DFT results

| formula | symmetry | system | functional | remark | mean atomic volume [Å3/atom] | experiment |
|---|---|---|---|---|---|---|
| Sc | Im-3m | - | r2SCAN | - | 25.1 | Sc (P63/mmc): volume 25.00 Å³/atom (diffraction) |
| Mg<sub>2</sub>N<sub>4</sub>SiSn | I-4 | - | PBEsol | - | 12.2 | - |
| AlCd<sub>3</sub> | I4/mmm | under 8 GPa pressure | PET-MAD-S 1.6 (machine-learned potential) | - | 18.4 | - |
| Li4Sr | P63/mmc | - | PET-OMat-S (machine-learned potential) | - | 27.3 | - |
| TaB2 | P63/mmc | - | PBEsol | - | 9.7 | TaB2 (P6/mmm): volume 8.90 Å³/atom (diffraction) |
| Al2TaNbO8 | Cm | -2% biaxial strain in the (001) plane | PBE | - | 12.1 | - |
| Ta3Nb2C5 | C2/m | +2% uniaxial strain along [010] | LDA | - | 11.0 | - |
| GaInSeTe | Cm | -1% (100) biaxial strain | PBEsol | - | 24.3 | - |
| ZnSnN2 | P-6m2 | - | PBE+D3(BJ) | - | 14.9 | - |
| InGaAlN3 | Cm | Cm order with 71% unlike pairs | MACE-MPA-0 (machine-learned potential) | - | 12.5 | - |
| N<sub>3</sub>Nb<sub>2</sub>Zr | Immm | -1.2% (100) biaxial strain | BLYP | - | 11.6 | - |
| Mo<sub>3</sub>NbS<sub>8</sub> | P-6m2 | -0.75% [0001] uniaxial strain | LDA | - | 17.0 | - |
| Hf3NbO8 | Pm-3m | -3% biaxial strain in the (001) plane | PBEsol | - | 10.0 | - |
| antifluorite Na<sub>2</sub>Te | - | +2.4% [111] uniaxial strain | SCAN | doubtful: the cell may not be fully relaxed | 32.0 | unstrained Na2Te (Fm-3m): volume 32.42 Å³/atom (diffraction) |
| Zr3Ge3N8 | Imm2 | +1% uniaxial strain along [001] | PBE | - | 12.6 | - |
| Ba<sub>3</sub>O<sub>9</sub>SnTi<sub>2</sub> | Cmmm | - | r2SCAN | - | 13.2 | - |
| AgNi | P-6m2 | - | EAM (force field) | - | 14.5 | - |
| AgAl<sub>12</sub>NiRh<sub>2</sub> | I4/mmm | under 2 GPa pressure | MACE-MPA-0 (machine-learned potential) | - | 15.1 | - |
| CrSi2 | P6422 | -2.25% biaxial strain in the (0001) plane | LDA | - | 10.9 | unstrained CrSi2 (P6422): volume 12.02 Å³/atom (diffraction) |
| CuPt-ordered AsIn<sub>2</sub>P | - | - | PBE | - | 27.8 | - |
| Mg2Cd3Zn3O8 | P3m1 | -1.2% uniaxial strain along [0001] | PBEsol | - | 13.4 | - |
| HfV3N4 | R-3m | - | PBEsol | - | 9.2 | - |
| Ta2WC3 | C2/m | at 10 GPa | PBEsol | - | 10.4 | - |
| GeN<sub>8</sub>Si<sub>5</sub> | Pm | -1% (010) biaxial strain | GFN1-xTB (tight binding) | - | 11.4 | - |
| GeSi | Imm2 | - | PBE | - | 22.1 | - |
| B<sub>4</sub>La<sub>2</sub>Pt<sub>3</sub>Ru<sub>3</sub> | P6/mmm | - | PET-OMat-S (machine-learned potential) | - | 14.2 | - |
| PtSe<sub>6</sub>SnV | P3m1 | - | rev-vdW-DF2 | - | 22.5 | - |
| α-Cl<sub>3</sub>CsPb | - | - | PBEsol | - | 35.5 | volume 35.22 Å³/atom (diffraction) |
| AlIn<sub>3</sub>P<sub>4</sub> | R3m | - | PBEsol | - | 24.1 | - |
| Al<sub>3</sub>TaTi<sub>2</sub> | Pmmm | +2% (100) biaxial strain | PBE | - | 17.0 | - |
| GeSe<sub>6</sub>Sn<sub>2</sub> | P-31m | under 4.5 GPa pressure | PBE+D3(BJ) | - | 22.0 | - |
| N<sub>8</sub>Si<sub>5</sub>Zr | I-4 | -1.6% [100] uniaxial strain | PET-OMAD-S (machine-learned potential) | - | 10.5 | - |